| Compound | Symmetry | Case | expt. | Theory | Remark | Result |
|---|---|---|---|---|---|---|
| orthorhombic Fe3Co2NiSn6 | Cmmm | - | - | DFT-LDA | - | D(E) averaged from about 0.4 eV below to about 0.4 eV above EF 0.835 states/eV per atom; spin polarization near EF -21.23 %; max. atomic spin moment ms 1.816 Bohr magnetons |
| anatase-type ZrO2 | I41/amd | neutral O vacancy, 30-atom cell | undoped ZrO2 (phase not stated): band gap = 5.8 eV (indirect) | PBE0@PBE | - | computed largest spacing between adjacent energy levels near the Fermi level 4.018 eV; computed E_gap (HOMO-LUMO) 2.539 eV |
| cubic Hf3ZrN4 | Pm-3m | - | - | DFT (PBEsol) | - | ΔHf -1.89 eV per atom |
| RuB2-type OsB2 | - | neutral vacant B site, 24-atom cell, B-rich | - | LAK | doubtful: it includes the strain energy of another functional's geometry | defect formation enthalpy ΔHf 0.86 eV |
| monoclinic Pt2ZnCoO4 | P2/m | P-for-O substitution (next to 1 Co, 1 Pt and 2 Zn), 1 in 16 | - | WC | doubtful | D(E) averaged from about 0.4 eV below to about 0.4 eV above EF 0.462 states/eV per atom |
| tetragonal Al3BN4 | P-42m | under +2.4% of biaxial strain in the (001) plane | - | HSE06@PBE | - | computed largest spacing between adjacent energy levels near the Fermi level 4.358 eV; computed E_gap (HOMO-LUMO) 4.358 eV |
| trigonal WMoS3Se | P3m1 | Ta-for-W substitution (site 1 of 2), 1 in 6 | - | MACE-MPA-0+D3(BJ) (machine-learned potential) | - | substitution energy E_sub -0.67 eV |
| rhombohedral KBiO3 | R-3c | - | KBiO3 (phase not stated): band gap = 2.04 eV | r2SCAN meta-GGA | - | computed band gap 0.15 eV |
| beta-Ga2O3 | C2/m | (100) facet, 12.1 Å film | bulk Ga2O3 (β, monoclinic, C2/m): smallest direct gap = 4.76 eV | HSE06@PBE | - | computed minimum direct band gap 3.658 eV |
| tetragonal FeB | I4_1/amd | - | FeB (Pnma): ordered moment = 1.1 μB (for Fe, 4 K, magnetisation) | DFT (PBEsol) | - | D(E) averaged from about 0.2 eV below to about 0.2 eV above EF 0.697 states/eV per atom; spin polarization near EF -69.58 %; max. atomic spin moment ms 1.369 Bohr magnetons |
| orthorhombic WMoTe4 | Pmn2_1 | freestanding sheet, 4 layers | - | r2SCAN meta-GGA | - | computed band gap 0.00 eV |
| tetragonal RbFe2As2 | I4/mmm | - | - | DFT (PBE) | - | D(E) averaged from about 0.4 eV below to about 0.4 eV above EF 0.711 states/eV per atom; spin polarization near EF -55.05 %; max. atomic spin moment ms 1.062 Bohr magnetons |